{"compound": "cubic InNi4Zr", "space_group": "F-43m", "method": "r²SCAN+rVV10", "enthalpy of formation [eV per atom]": -0.40}
{"compound": "triclinic SnZnCu2S3Se", "space_group": "P1", "method": "r²SCAN", "remark": "without LO-TO splitting", "highest optical phonon frequency at Γ [1/cm]": 333}
{"compound": "Sr2PCl", "space_group": "R-3m", "system": "on the lattice of Ba2PCl", "method": "GLLB-SC", "remark": "doubtful", "directionally averaged hole effective mass (harmonic mean) [m0]": 1.146}
{"compound": "zirconium sulfocarbide MAX phase", "method": "DFT-LDA", "average volume per atom [Å3/atom]": 14.8, "measured": "volume = 15.12 Å³/atom (diffraction)"}